Simulation summary

Task: estimate the vdW-DF-cx result for SbOBr (P4/nmm) (remark: doubtful: it relaxed to a cell whose proportions differ from the given one's by over 8%).
Answer: electron band mass 0.40 m_0

Task: estimate the HSE06 result for rhombohedral MgCd3S2Se2 (R-3m, #166) (remark: doubtful: it includes the strain energy of another functional's geometry).
Answer: formation energy per atom -0.84 eV/atom

Task: estimate the PET-OMat-S (machine-learned potential) result for Ru2RhAl4 (R-3m).
Answer: G_Hill 47.78 GPa, Hill-averaged Young's modulus 130.3 GPa, C11 263.5 GPa, C12 117.7 GPa, C13 102.5 GPa and C33 258.0 GPa

Q: What does r²SCAN+D3(BJ) give for trigonal Hf3ZrSe3Te5 (P3m1, #156) (under 2 GPa)?
A: The volume is 27.0 Å3/atom.

Q: What does r2SCAN give for Ca2IrGaO6 (C2/m) (-0.75% biaxial strain in the (010) plane)?
A: The magnetization M is 0.20 Bohr magnetons per atom.

Q: What does rMGGAC give for monoclinic C2H6Zn (P21/c, #14) (under 4 GPa)?
A: The calculated smallest valence-to-conduction band gap at the same k-point is 5.105 eV.

Experiment gives unstrained MnSbS2Br (C2/m) a volume of 23.38 Å³/atom (diffraction).
Task: estimate the LDA result for monoclinic MnSbS2Br (C2/m, #12) (-3% (001) biaxial strain).
Answer: volume 20.7 Å3/atom

Task: estimate the PBEsol result for tetragonal MgAg2SnS4 (P-42m, #111).
Answer: min. optical phonon freq. at Γ (imag. as negative) 18.43 cm⁻¹

Q: What does SevenNet-l3i5 (machine-learned potential) give for CaAgBr4 (I4/mcm) (remark: without LO-TO splitting)?
A: The highest phonon wavenumber at q = 0 (without LO–TO splitting) is 160 cm⁻¹.

Task: estimate the PET-OMat-S (machine-learned potential) result for tetragonal AlGaSSe2 (P43, #78).
Answer: formation energy per atom -0.75 eV/atom

Task: estimate the r2SCAN result for tetragonal Ta4CrW3N4 (I4mm, #107) (+3% (001) biaxial strain).
Answer: lattice strain Δd/d0 of the (001) planes -1.991 %

Task: estimate the HSE06 result for YPt2Sb (P63/mmc) (remark: doubtful: it includes the strain energy of another functional's geometry).
Answer: formation energy per atom -1.15 eV/atom

Task: estimate the r2SCAN result for hexagonal Sc4C2SbAs (P-6m2, #187) (-0.5% (11-20) biaxial strain).
Answer: mean density of states in a window of roughly ±0.2 eV centred on EF 0.261 states/eV per atom, elastic strain energy 0.340 meV atom⁻¹ and average of the two in-plane principal stresses (tension taken as positive) -0.801 GPa

Q: What does PET-MAD-S 1.6 (machine-learned potential) give for rhombohedral CsNbCl6 (R-3m, #166)?
A: The min. optical phonon freq. at Γ (imag. as negative) is -28.94 cm⁻¹.

Task: estimate the r2SCAN result for tetragonal Ti2CuAl2 (I4mm, #107) ((001) biaxial strain, ε∥ = +2%, ε⊥ = 0).
Answer: mean density of states in a window of roughly ±0.2 eV centred on EF 0.624 states/eV per atom, elastic strain energy 9.694 meV atom⁻¹ and average of the two in-plane principal stresses (tension taken as positive) 5.221 GPa

Task: estimate the PBEsol result for Li2Al2GeO6 (C2/m).
Answer: formation energy per atom -2.50 eV/atom

Experiment gives C8H8Br4 (P21/c) at ambient pressure a volume of 13.40 Å³/atom (173 K, diffraction).
Task: estimate the r²SCAN+D3(BJ) result for monoclinic C8H8Br4 (P21/c, #14) (under 1.5 GPa).
Answer: volume 12.0 Å3/atom

Q: What does r²SCAN+rVV10 give for MgSn2Br6 (C2/m)?
A: The volume is 30.6 Å3/atom.

Task: estimate the r2SCAN result for CuAgSi4P6 (Cm) (remark: doubtful: it includes the strain energy of another functional's geometry).
Answer: formation energy per atom -0.20 eV/atom

Q: What does GFN1-xTB (tight binding) give for W2MoSe6 (P-6m2) (+1.5% biaxial strain in the (0001) plane, other dimensions held) (remark: doubtful: it relaxed to a cell whose proportions differ from the given one's by over 8%)?
A: The electron band mass is 0.96 m_0.

Q: What does r2SCAN give for monoclinic Ba2Zn2Pb (C2/c, #15)?
A: The volume is 31.8 Å3/atom.

Task: estimate the PBEsol+DMFT result for CrPt6Cu (P4/mmm) (P4/mmm order with 33% unlike pairs).
Answer: long-time d-shell moment in the paramagnet (maximum over sites) 3.063 μ_B and max. instantaneous d moment 3.423 μ_B

Task: estimate the B1WC result for TeAsCl (C2/m).
Answer: calculated energy band gap 0.82 eV

Task: estimate the LDA result for monoclinic Al3Ga3S6TeSe2 (Cm, #8) (+2% (001) biaxial strain).
Answer: orientationally averaged effective hole mass (harmonic average) 0.791 m_0